{"compound": "YRhAl4Ge2", "space_group": "R-3m", "method": "PET-OMAD-S (machine-learned potential)", "formation energy [eV/atom]": -0.6}
{"compound": "Ag2CuTaTe4", "space_group": "P-42m", "method": "DFT (r2SCAN)", "formation energy [eV/atom]": -0.3}
{"compound": "tin(IV) oxide", "space_group": "C2/m", "expt.": "SnO2 (cassiterite, P42/mnm): formation enthalpy -581 kJ/mol (298 K)", "method": "DFT-PBEsol", "formation energy [eV/atom]": -1.7}
{"compound": "SrMgGaGe2", "space_group": "I-4m2", "method": "PET-MAD-S 1.6 (machine-learned potential)", "formation energy [eV/atom]": -0.5}
{"compound": "Y2Au2Zn2Hg", "space_group": "C2/m", "method": "PET-MAD-S 1.6 (machine-learned potential)", "formation energy [eV/atom]": -0.6}
{"compound": "NdPt", "space_group": "Cmcm", "expt.": "NdPt (Pnma): formation enthalpy -208.8 kJ/mol (direct synthesis calorimetry at 1477 K)", "method": "MS-B86bl", "remark": "doubtful: it includes the strain energy of another functional's geometry", "formation energy [eV/atom]": -1.2}
{"compound": "PtPS", "space_group": "P213", "method": "DFT (r2SCAN)", "formation energy [eV/atom]": -0.5}
{"compound": "Ca2Zn7Cu5Ge4", "space_group": "Fmm2", "method": "PET-OMat-S (machine-learned potential)", "formation energy [eV/atom]": -0.2}
{"compound": "CdSnZnO3", "space_group": "P21/m", "method": "hybrid DFT (HSE06)", "formation energy [eV/atom]": -1.2}
{"compound": "MnCo4Te6", "space_group": "R-3", "method": "DFT-PBEsol", "remark": "not the ground state", "formation energy [eV/atom]": -0.1}
{"compound": "Co3Ni", "space_group": "I4/mmm", "method": "SevenNet-l3i5 (machine-learned potential)", "formation energy [eV/atom]": 0.0}
{"compound": "Ti8MoWRh6", "space_group": "I4/mmm", "method": "PET-MAD-S 1.6 (machine-learned potential)", "formation energy [eV/atom]": -0.7}
{"compound": "CuAgMnSiS4", "space_group": "I-4", "method": "DFT-PBEsol", "formation energy [eV/atom]": -0.5}
{"compound": "BaZn2Al", "space_group": "R-3m", "method": "GAM", "remark": "doubtful: it includes the strain energy of another functional's geometry", "formation energy [eV/atom]": 0.2}
{"compound": "TlAsSe3", "space_group": "P21", "method": "DFT-PBEsol", "formation energy [eV/atom]": -0.1}
{"compound": "Sr2CeAu6Ge6", "space_group": "Fmmm", "method": "DFT-PBEsol", "formation energy [eV/atom]": -0.5}
{"compound": "Ge3Sn5", "space_group": "Fmm2", "method": "AM05", "remark": "doubtful: it includes the strain energy of another functional's geometry", "formation energy [eV/atom]": 0.0}
{"compound": "WFe2Ni", "space_group": "I-4m2", "method": "DFT (r2SCAN)", "formation energy [eV/atom]": 0.1}
{"compound": "HfMoN", "space_group": "P4/nmm", "method": "r²SCAN+rVV10+SOC", "formation energy [eV/atom]": -1.3}
{"compound": "ordered GaSe0.75S0.25", "space_group": "C2/m", "system": "2D sheet, 1 ML", "method": "rVV10", "formation energy [eV/atom]": -0.5}
{"compound": "HfTi2C3", "space_group": "I4/mmm", "method": "DFT (r2SCAN)", "formation energy [eV/atom]": -1.0}
{"compound": "Ca3SnGe5P6", "space_group": "Cm", "method": "PET-OMat-S (machine-learned potential)", "remark": "doubtful: it includes the strain energy of another functional's geometry", "formation energy [eV/atom]": -0.5}
{"compound": "SrCa3Ag4", "space_group": "P4/mmm", "method": "MACE-MPA-0 (machine-learned potential)", "formation energy [eV/atom]": -0.3}
{"compound": "RuRhPt2Al4", "space_group": "P4mm", "method": "OFR2", "remark": "doubtful: it includes the strain energy of another functional's geometry", "formation energy [eV/atom]": -0.9}
{"compound": "Mg3Au2Ag2", "space_group": "R-3m", "method": "DFT-PBEsol", "formation energy [eV/atom]": -0.4}
{"compound": "CaMnFeSi2", "space_group": "I-4m2", "method": "MACE-MPA-0 (machine-learned potential)", "formation energy [eV/atom]": -0.5}
{"compound": "Cu6AuSn", "space_group": "P-6m2", "method": "BLYP", "remark": "doubtful: it includes the strain energy of another functional's geometry", "formation energy [eV/atom]": 0.1}
{"compound": "Bi4MoWO12", "space_group": "C2", "method": "DFT-PBEsol", "formation energy [eV/atom]": -1.7}
{"compound": "Hf4Zr2S3", "space_group": "P-1", "method": "N12", "formation energy [eV/atom]": -1.0}
{"compound": "Mo2VReS8", "space_group": "Imm2", "method": "rVV10", "formation energy [eV/atom]": -0.9}
{"compound": "Cr3Si-type V3Pt", "method": "DFT (r2SCAN)", "formation energy [eV/atom]": -0.5}
{"compound": "Sc4SnBi", "space_group": "Imma", "method": "GAM", "remark": "doubtful: it includes the strain energy of another functional's geometry", "formation energy [eV/atom]": -0.3}